Simulation summary

| Formula | Symmetry | Case | measured | Functional | Remark | Result |
|---|---|---|---|---|---|---|
| CuAu-ordered Ga₀.₅Al₀.₅N | P4̄m2, tetragonal | under 12 GPa pressure | - | PBEsol | doubtful | CBM effective mass 0.31 m0 |
| Mg2Ge2PBi2As | C2 | - | - | MACE-MPA-0+D3(BJ) (machine-learned potential) | doubtful: it relaxed to a cell whose proportions differ from the given one's by over 8% | E_form 0.0 eV per atom |
| Ni₂Au₂AsP | P4mm, tetragonal | - | - | HSE06 | doubtful: it includes the strain energy of another functional's geometry | E_form 0.0 eV per atom |
| Cd₃SSe₂ | Cmc2₁, orthorhombic | - | - | HSE06 | - | calculated min. direct gap 1.854 eV |
| Ca₂SrSb₂ | P3̄m1, trigonal | - | - | r2SCAN | - | directional harmonic mean hole mass ⟨1/mh*⟩⁻¹ 0.506 m0 |
| Hg₃As₂I₂ | C2/m, monoclinic | - | - | rVV10 | - | volume 33 Å³/atom |
| Sr₂SH₂ | P3̄m1, trigonal | - | - | r2SCANh | - | calculated min. direct gap 4.059 eV |
| MoMg₃As₄ | Pmn2₁, orthorhombic | - | - | r2SCAN | without LO-TO splitting | highest Γ-point phonon frequency 316 cm^-1 |
| Cs2SN2 | R-3m | - | - | HSE06 | - | E_form -0.6 eV per atom |
| Cu₃PTe₄ | P4̄3m, cubic | - | - | PET-MAD-S 1.6 (machine-learned potential) | - | softest optical mode frequency at q = 0 (negative if unstable) 62.72 cm^-1 |
| Ti3MoAl2 | P4/mmm | - | - | HISS | - | calculated VBM–CBM gap 0.0 eV |
| MnBaGe | P4/nmm, tetragonal | - | ordered moment 3.7 μB (for Mn, by neutron diffraction) | r2SCAN+rVV10 | - | density of states within about 0.2 eV of the Fermi energy 0.560 states/eV per atom; spin polarisation near the Fermi level 2.62 %; largest local magnetic moment (spin contribution) 4.128 μB |
| ZnTeO4 | P2/c | +3.6% biaxial strain in the (010) plane | - | HSE06 | - | softest optical mode frequency at q = 0 (negative if unstable) 97.49 cm^-1 |
| SnPt₄Si₃S₄ | P1, triclinic | - | - | LAK | doubtful: it includes the strain energy of another functional's geometry | excess enthalpy over a mechanical mixture of Pca21 PtSiS and Pca21 PtSnS 37.25 meV/atom |
| AgSrSi | I4̄m2, tetragonal | - | - | r2SCAN | - | intrinsic resistivity at 300 K 144 μΩ cm |
| ordered InSe₂.₅S₀.₅ | P1, triclinic | - | - | r2SCAN+D3(BJ) | - | E_form -0.4 eV per atom |